PET-MAD-S 1.6 (machine-learned potential) run on Sr2PdGa3 (P-6m2) finished: bulk modulus = 52 GPa
LDA run on rock salt NY (Fm-3m, #225) finished: bulk modulus = 179 GPa
PET-OMat-S (machine-learned potential) run on Li2O6SiTe (R3, #146) finished: bulk modulus = 86 GPa
PET-OMat-S (machine-learned potential) run on Co2PbSn3 (Fmm2, #42), constrained to the Rh2Sn3Pb lattice finished: bulk modulus = 53 GPa
PET-OMat-S (machine-learned potential) run on Ge3Se2Sn2Te3 (R-3m, #166) finished: bulk modulus = 46 GPa
SevenNet-0+D3(BJ) (machine-learned potential) run on K2LaO4Y (P2/m, #10) finished: bulk modulus = 78 GPa
MACE-MPA-0 (machine-learned potential) run on Ag7Cu (Fm-3m, #225) finished: bulk modulus = 87 GPa
PBEsol run on Ti2Co2Ag (P4/mbm) finished: bulk modulus = 173 GPa
PBEsol run on Cl5Cs2Ni (P4/mmm, #123) finished: bulk modulus = 14 GPa
PET-OMat-S (machine-learned potential) run on N3NbSr3 (Cmcm, #63), constrained to the Ca3NbN3 lattice finished: bulk modulus = 123 GPa
HSE06 run on Sc3PdNi2 (P4/mmm) finished: bulk modulus = 115 GPa
PET-MAD-S 1.6 (machine-learned potential) run on HfTiGe (P-62m) finished: bulk modulus = 120 GPa
HSE06 run on Ca3CoO (Pm-3m, #221) (remark: doubtful) finished: bulk modulus = 48 GPa
PET-OMat-S (machine-learned potential) run on Co3Rh5 (P4/mmm, #123) finished: bulk modulus = 121 GPa
MACE-MPA-0 (machine-learned potential) run on ordered Mg0.5Cd0.5Se (P-3m1, #164) finished: bulk modulus = 62 GPa
optPBE-vdW run on BeHg2STe2 (I-4m2, #119) finished: bulk modulus = 44 GPa
r2SCAN+rVV10 run on Ga2SeTe2 (R-3m, #166) (remark: doubtful: it relaxed to a cell whose proportions differ from the given one's by over 8%) finished: bulk modulus = 35 GPa; vs experiment: Ga2SeTe2 (defect zincblende, semi-periodic 2D vacancy structures, F-43m): bulk modulus 40.5 GPa (powder, 300 K, high-pressure X-ray diffraction in diamond anvil cell)
PET-OMat-S (machine-learned potential) run on CSi (P-4m2, #115) (remark: doubtful: the cell is unstable against strain in DFT) finished: bulk modulus = 168 GPa; vs experiment: CSi (phase not stated): bulk modulus 227 GPa
r2SCAN run on α-CdCs2I4 finished: bulk modulus = 8 GPa
PET-MAD-S 1.6 (machine-learned potential) run on S3SnSr (Cmcm, #63) finished: bulk modulus = 63 GPa
PBEsol run on Ag2CdPbS3Te (Cm, #8) finished: bulk modulus = 52 GPa
LDA run on CdHg3S3Te (R3m, #160) finished: bulk modulus = 61 GPa
MACE-MPA-0 (machine-learned potential) run on BaHfS3 (R-3, #148) finished: bulk modulus = 49 GPa
PET-OMAD-S (machine-learned potential) run on Al2In5N3P4 (R3m, #160) finished: bulk modulus = 89 GPa
PBEsol run on Hf6SnSi (Pm-3) finished: bulk modulus = 122 GPa
PET-OMat-S (machine-learned potential) run on MnNbZn4 (F-43m) finished: bulk modulus = 99 GPa
PET-MAD-S 1.6 (machine-learned potential) run on Al4W (I4/m, #87) (remark: doubtful: the cell is unstable against strain in DFT) finished: bulk modulus = 129 GPa
SevenNet-l3i5+D3(BJ) (machine-learned potential) run on BiO4Ta (P2/c, #13) finished: bulk modulus = 109 GPa
EAM (force field) run on Ti2Ag (Cmmm) finished: bulk modulus = 106 GPa
PBEsol run on Cu2NbNi2Rh (Imm2, #44) finished: bulk modulus = 231 GPa
vdW-DF2 run on B2Fe (P6/mmm, #191) (remark: doubtful: it relaxed to a cell whose proportions differ from the given one's by over 8%) finished: bulk modulus = 216 GPa
SevenNet-0 (machine-learned potential) run on Sr2Pd4ZnSi3 (P-4m2) finished: bulk modulus = 93 GPa